First-principles data

MgIr2Al3 (P4/mmm) by HSEsol => calculated energy gap 0.00 eV
Pt2Ta (Cmcm, orthorhombic), shear strain of +3% between the [001] and [100] directions by HSE06 hybrid DFT => calculated energy gap 0.00 eV
Y2IrIn (P4/mmm) by BLYP => calculated energy gap 0.00 eV
ZnMgCdSSe2 (Cc, monoclinic) by DFT (PBEsol) => calculated energy gap 1.54 eV
B2 RuSi by SOGGA11 => calculated energy gap 0.00 eV [experiment: RuSi (P213): band gap = 0.31 eV (activated resistivity)]
Al4GaAs3Sb2 (R3m, rhombohedral) by optPBE-vdW => calculated energy gap 0.53 eV
C5P4 (R3c, rhombohedral), P = 0.5 GPa by rVV10 => calculated energy gap 2.24 eV
4H-SnS2 by B3LYP => calculated energy gap 2.68 eV [experiment: band gap = 2.22 eV (4-layer polytype, optical absorption)]
layered NbLiO2 by HSE06 hybrid DFT => calculated energy gap 2.43 eV
FeNaI4 (I-4, tetragonal) by HSE06 hybrid DFT => calculated energy gap 2.64 eV
Sr2TlKBr6 (R3, rhombohedral) by DFT (PBEsol) => calculated energy gap 4.12 eV
AlGa2As3 (P31m, trigonal) by HSE06 hybrid DFT => calculated energy gap 1.52 eV
KCsAsH (P3m1, trigonal) by HSE06 hybrid DFT => calculated energy gap 1.47 eV
BaPdInAl2 (I4mm) by HSE06 hybrid DFT => calculated energy gap 0.00 eV
GaBNP (P3m1), at 6 GPa by r2SCAN meta-GGA => calculated energy gap 0.88 eV
Rb3SeF (Pm-3m, cubic) by GAM => calculated energy gap 1.63 eV
AlTi2C (R-3m, rhombohedral), -1.5% isotropic strain within the (11-20) plane by HISS => calculated energy gap 0.00 eV [experiment: unstrained AlTi2C (MAX phase): band gap = 0 eV (metallic, no gap)]
AgSr2LiO4 (P4/mmm, tetragonal), uniaxial strain ε = +3% along [001] by rVV10 => calculated energy gap 0.53 eV
AlNaTe2 (P-4m2, tetragonal) by HSE12s => calculated energy gap 1.84 eV
YLi3As2 (P-3m1, trigonal) by CAM-B3LYP => calculated energy gap 3.13 eV
ScSb2Se2S2Br (C2/m, monoclinic), uniaxial strain ε = +1% along [010] by rVV10 => calculated energy gap 1.16 eV
IrTaSi (F-43m, cubic) by evGW0@r²SCAN => calculated energy gap 1.18 eV
rutile-type WO2, +1% isotropic strain within the (100) plane by HSE06 hybrid DFT => calculated energy gap 0.00 eV
elpasolite K2LiScF6 (Fm-3m) by DFT (PBEsol) => calculated energy gap 6.95 eV